First-principles data

BBa₃O₃P (space group P6₃/mmc)
functional: hybrid DFT (HSE06)
calculated minimum direct band gap: 2.52 eV
calculated energy gap including spin-orbit interaction: 2.27 eV

CsInLa₄Te₄ (space group R3̄m), (0001) surface
functional: r2SCAN+rVV10
γ_surf: 0.4 J/m^2

MgB₁₂H₁₂ (magnesium dodecahydro-closo-dodecaborate) (space group R3̄), start: r²SCAN
functional: GW (G₀W₀@r2SCAN)
calculated E_gap: 7.6 eV

AgP₂S₂Ta₂W (space group P6̄m2)
functional: DFT (PBEsol)
atomic volume: 17 Å³/atom

Al₃Sc₂W (space group R3̄m)
functional: DFT (r2SCAN)
atomic volume: 18 Å³/atom

Li₂Te·2H₂O (space group Cmmm), (111) surface
functional: r2SCAN+rVV10
γ_surf: 0.4 J/m^2

C₂TeZr₃ (space group P6₃/mmc)
functional: DFT (r2SCAN)
net magnetic moment μ: 0.0 Bohr magnetons per atom

AuK₃ (space group C2/m)
functional: r2SCAN+rVV10
net magnetic moment μ: 0.0 Bohr magnetons per atom

Bi₄O₇ (space group P1̄)
functional: hybrid DFT (HSE06)
atomic volume: 16 Å³/atom
lab value: volume 15.47 Å³/atom (diffraction)

CuInSe₂ (copper indium diselenide) (space group Pmc2₁)
functional: r2SCAN+rVV10
average surface energy γ_avg of the Wulff particle: 0.49 J/m^2
dominant facet family's share of the equilibrium crystal shape (ECS) area: 37 %
equilibrium morphology flatness: 1.68
crystal elongation from the Wulff construction: 1.23
Wulff crystal sphericity: 0.87
formation energy of a 5-nanometer particle: -0.428 eV atom⁻¹

SnSe (tin selenide) (space group Cmmm)
functional: r2SCAN+rVV10
atomic volume: 26 Å³/atom
lab value: SnSe (Fm-3m): volume 27.27 Å³/atom (diffraction)

K12Hg2BiTe5 (space group R-3m)
functional: r2SCAN+rVV10
bulk elastic modulus: 16 GPa

Bi₂LiNaSe₂Te₂ (space group R3̄m), (0001) surface
functional: r2SCAN+rVV10
γ_surf: 0.4 J/m^2

Ge₆Y₅ (space group Cmmm)
functional: DFT (r2SCAN)
atomic volume: 22 Å³/atom

Cs₂F₃HfO₉Ta₃ (space group P4̄3m)
functional: DFT (r2SCAN)
calculated density: 6.63 g/cm3
E_hull (compound itself excluded from the hull): 27 meV per atom
cohesive energy per atom: 6.58 eV atom⁻¹

Y3AsSe3 (space group Pm-3m)
functional: hybrid DFT (HSE06)
calculated minimum direct band gap: 0.85 eV
calculated energy gap including spin-orbit interaction: 0.71 eV

AcF₆Ni (space group P1̄)
functional: r2SCAN+U
net magnetic moment μ: 0.0 Bohr magnetons per atom

RhSr₆ (space group Pnma)
functional: r2SCAN+D3
modulus of rigidity: 9 GPa
E: 22 GPa

CaCuGe₂O₆ (space group C2/c)
functional: r2SCAN+U+rVV10
max. atomic moment: 0.76 μ_B
magnetisation μ_0M: 0.00 T
lowest energy among non-FM spin configurations, referenced to FM: -4 meV per magnetic atom

HfAl4C4 (space group P63mc)
functional: DFT (r2SCAN)
bulk elastic modulus: 188 GPa

Pd9Be7Al2 (space group Cmmm)
functional: DFT (r2SCAN)
heat of formation: -0.6 eV atom⁻¹

NiPr₂Sn₆ (space group Cmmm), (111) surface, without spin polarization
functional: DFT (r2SCAN)
work function: 3.8 eV

Pb₁₅RhS₃₂ (space group P1), (101) surface
functional: DFT (r2SCAN)
γ_surf: 0.3 J/m^2

Al₃Fe₄ (space group I4/mmm)
functional: DFT (r2SCAN)
max. atomic moment: 2.69 μ_B
magnetisation μ_0M: 0.00 T
magnitude of the spin polarisation P at the Fermi energy: 0.00 %
lowest energy among non-FM spin configurations, referenced to FM: -14 meV per magnetic atom

HfN₂Ta (space group Pbcm), interstitial He (Heᵢ)
functional: DFT (r2SCAN)
binding energy of an extra helium atom to the host lattice: -4.07 eV
ΔV on adding one He atom: 4.9 Å³
change in total magnetization of the cell upon insertion of one He atom: 0.00 μ_B

P₃Pa₂Rb (space group P3̄m1)
functional: DFT (r2SCAN)
atomic volume: 27 Å³/atom

C54 titanium digermanide
functional: BEEF-vdW
net magnetic moment μ: 0.0 Bohr magnetons per atom

Hf3Ni4Sb4 (space group I-42m)
functional: hybrid DFT (HSE06)
calculated E_gap: 0.8 eV

CaMgS₂ (space group P3m1)
functional: r2SCAN+rVV10, without spin-orbit coupling, at 300 K
m*_DOS,e: 0.91 m₀
hole DOS mass: 4.86 m₀

FeAl (iron monoaluminide) (space group Imma), (001) surface
functional: DFT (r2SCAN)
work function: 4.5 eV

AlNSi₃ (space group Cc), neutral N vacancy (VN), N-rich limit
functional: DFT (r2SCAN)
E_form: 3.1 eV

C₃Hf₂Nb (space group P6₃/mmc)
functional: DFT (r2SCAN)
calculated E_gap: 0.0 eV